La₃Pt₄Ge₂ (010) surface (#12), 8.6 Å film by DFT (PBEsol) => electronic density of states near the Fermi level (within about 0.2 eV) 0.769 states/eV per atom
PtAgO₂ (110) surface (#12), 8.8 Å film by optB86b-vdW (remark: doubtful: it includes the strain energy of another functional's geometry) => surface energy per unit area 1.87 J/m²
Mg2Cd3S4Se (Imm2), (100) surface, 8.2 Å film by HSE03 => IP 6.63 eV
Pb₆STe₅ (#164) by HISS+SOC => calculated direct gap E_g,dir 0.227 eV
Mo₃WS₄Se₄ (#6) by rev-vdW-DF2 => formation energy from the elements -0.84 eV per atom
Mo₂P₃ (#187) by r2SCAN meta-GGA => lattice parameter a 3.311 Å, lattice parameter c 8.203 Å
V4Ru4Ni5 (I4/m), (100) surface, 4.6 Å film by HSE06 hybrid DFT (remark: doubtful: it includes the strain energy of another functional's geometry) => surface energy per unit area 2.95 J/m²
YAu, (100) film, about 11 Å thick, with Pd for the outermost Au by DFT (PBEsol) => electronic density of states near the Fermi level (within about 0.2 eV) 0.657 states/eV per atom
MnCo₃ (#187) by MEAM (force field) => C44 58.75 GPa, VRH Poisson's ratio 0.329, polycrystalline longitudinal sound velocity 5.718 km s⁻¹, speed of sound (shear waves, polycrystal) 2.888 km s⁻¹, θ_D from the mean sound velocity 430.1 K
URhIn (10-10) surface (#189), 6.2 Å film by PBEsol+SOC (remark: doubtful: differences from other cells or methods may come from unequal k-meshes, smearings or other settings) => surface energy per unit area 1.59 J/m²
Mg₃BN₃ (#123) by MACE-MPA-0 (machine-learned potential) => volume 10.9 Å³/atom [measured: Mg3BN3 (P63/mmc): volume = 12.46 Å³/atom (diffraction)]
FeSi-type CrGe (001) surface, 9.4 Å film by DFT-LDA (remark: doubtful) => work function 4.54 eV